* Fe7Co (Cmmm): EAM (force field) volume 11.6 Å³/atom
* In5As3Sb2 (I-4m2): GGA-PBE computed E_g 0.00 eV; vs lab value: InAs0.6Sb0.4 (random alloy without CuPt ordering, F-43m): band gap 0.12 eV (film, 13 K, photoluminescence)
* CuNiCl4 (Cmmm): PET-OMat-S (machine-learned potential) (remark: doubtful: it relaxed to a cell whose proportions differ from the given one's by over 8%) G_Hill 8.29 GPa, E_Hill 21.84 GPa, Hill-averaged Poisson ratio 0.317, v_L (polycrystal) 3.014 km/s, transverse wave speed c_T in a polycrystalline solid 1.560 km/s, Debye temperature derived from elastic moduli 187.1 K
* ordered Zr0.5Ti0.5Cl4 (P2), +1.5% isotropic strain within the (001) plane: DFT-LDA elastic strain energy 0.500 meV per atom, mean in-plane normal stress in the tension-positive convention 0.648 GPa
* ordered Ga0.5In0.5As0.5Sb0.5 (R3m): revPBE wavenumber of the lowest-lying optical phonon at the Brillouin zone centre (negative if imaginary) 45.15 cm⁻¹
* MnSb2VO6 (C2/c): r²SCAN largest local spin magnetic moment μ_spin 4.460 μ_B
* LiFeNbO4 (P4_322): PBE+U net spin moment 0.00 μ_B/atom
* Pb3F5Br (Cmc2_1), P = 4.5 GPa: rSCAN harmonic mean of the directional hole effective masses 3.344 m_0